DFT (r2SCAN) gives a neutral Li antisite on the Ta site in Li$_2$TaNbO$_6$ in R3 (40 atoms per supercell) an average nearest-neighbor outward relaxation at the defect site of 0.082 angstrom and a maximum displacement of a host atom from its unrelaxed position of 0.210 angstrom. PET-MAD-S 1.6+D3(BJ) (machine-learned potential) gives a (100) slab of Mg$_2$SnSiN$_4$ in I-4 (t$_{film}$ = 7.1 Å) an E$_{surf}$ of 3.38 J/m^2. DFT (PBE) predicts that a sheet of Hf2Sn2TeS3Se4 has a mean nearest-neighbour distance of 2.592 angstrom, a height difference Δz between the highest and lowest atoms of 3.366 angstrom, a unit-cell parameter a of 7.518 angstrom, a cell parameter along the b axis of 13.62 angstrom, an average distance from S to its 3 nearest neighbors of 2.675 angstrom and an average distance from Te to its 3 nearest neighbors of 2.909 angstrom. WC gives B2 AgCd a mean density of states in a window of roughly ±0.2 eV centred on E$_F$ of 0.250 states/eV per atom and a Fermi-surface average of v$_F$ of 15.59 10⁵ m/s. DFT (LDA) predicts that cuprostibite (dicopper antimonide) has a mean density of states in a window of roughly ±0.4 eV centred on E$_F$ of 0.299 states/eV per atom. PBEsol+D3 gives a (110) thin film of Si$_2$N$_2$O (disilicon dinitride oxide) (with a thickness of about 14 Å) a calculated smallest valence-to-conduction band gap at the same k-point of 3.797 eV. PBE+D3(BJ) gives a nanosheet of WMoS$_4$ in C2/m (layer count 3) an E$_{vac}$ − E$_{CBM}$ of 4.19 eV. DFT (PBE) predicts that a neutral P antisite on the Al site (site 1 of 5) in In$_2$Al$_5$PAs$_6$ in P1 (28 atoms per supercell) has an average nearest-neighbor outward relaxation at the defect site of 0.049 angstrom and a maximum displacement of a host atom from its unrelaxed position of 0.123 angstrom. PBE+D4 predicts that Sb at the Se position (3-fold site) in a sheet of Bi$_2$Se$_3$ (dibismuth triselenide) (4.76% Sb-doped) (remark: doubtful) has a total spin moment per cell of 0.000 Bohr magnetons and a highest spin magnetic moment among all atomic sites of 0.000 Bohr magnetons. rVV10 gives CdTe (cadmium(II) telluride) in C2 ((10-10) biaxial strain, ε$_∥$ = -1.5%) a calculated energy gap between occupied and unoccupied states of 0.000 eV. DFT (r2SCAN) predicts that a (100) slab of rutile vanadium(IV) oxide in P4$_2$/mnm (t$_{film}$ = 6.9 Å) (remark: doubtful) has a mean density of states in a window of roughly ±0.2 eV centred on E$_F$ of 0.836 states/eV per atom. DFT (PBE) gives a (001) slab of Al$_4$GeO$_8$ in C2/m (t$_{film}$ = 7.6 Å) an E$_{vac}$ − E$_{CBM}$ of 4.90 eV. As measured, TiO2 (phase not stated) has an electron affinity of 4.1 eV (from conduction band minimum versus vacuum). WC predicts that the (001) surface of TiO2 in Pnma (9.1 Å film) has an E$_{vac}$ − E$_{CBM}$ of 3.85 eV. DFT (PBE) predicts that a (10-10) slab of YF$_3$ (yttrium(III) fluoride) in P-3m1 (t$_{film}$ = 6.8 Å) has an E$_{vac}$ − E$_{CBM}$ of 1.52 eV. DFT (r2SCAN) predicts that C at the N position in TaNbN$_2$ in P-6 (on 1 of 18 sublattice sites) (remark: doubtful: it includes the strain energy of another functional's geometry) has a substitution energy of 1.52 eV. As measured, SnSe (orthorhombic (GeS-type, Pnma)) has an ionisation energy of 4.92 eV ((100) face, XPS secondary cut-off). DFT (LDA) predicts that a nanosheet of α-stannous selenide in Pnma (layer count 2) has an IP of 4.70 eV. hybrid DFT (HSE06) predicts that B1 barium monotelluride has a calculated smallest valence-to-conduction band gap at the same k-point of 2.684 eV. PET-OMAD-S (machine-learned potential) predicts that a neutral Si-on-Pt antisite in BaPtSi in P213 (24-atom cell, from the pure elements) has a formation energy E$_f$ of 1.74 eV. DFT (PBEsol) gives the (11-20) surface of delafossite AgAlO2 in R-3m (5.8 Å film) an E$_{vac}$ − E$_{CBM}$ of 4.14 eV. DFT (PBE) gives a (001) slab of CdSb$_4$ in P2$_1$/c (t$_{film}$ = 18.1 Å) an E$_{surf}$ of 0.25 J/m^2. r²SCAN+D4 predicts that neutral H in an interstitial position in cubic disilver oxide (O-rich case, periodic cell with 24 atoms) has a formation energy E$_f$ of -0.13 eV. DFT (PBE) gives a (010) thin film of PbBi (roughly 13 angstroms thick, using the ordered phase's crystallographic axes) a work function Φ of 3.88 eV. Experiment gives the (111) surface of Ag (Fm-3m) a work function of 4.6 eV (fcc, (111) face, 300 K, UPS secondary electron cutoff). DFT (PBE) predicts that the (111) surface of Ag in Fm-3m (12.0 Å film) has a work function Φ of 4.48 eV. DFT (PBEsol) predicts that a (001) slab of Ni$_3$Ga$_4$ in C2/m (t$_{film}$ = 13.7 Å) has a mean nearest-neighbour distance of 2.381 angstrom, a separation of the film's two opposite outermost atomic planes of 12.03 angstrom and a closest atom–atom distance of 2.342 angstrom.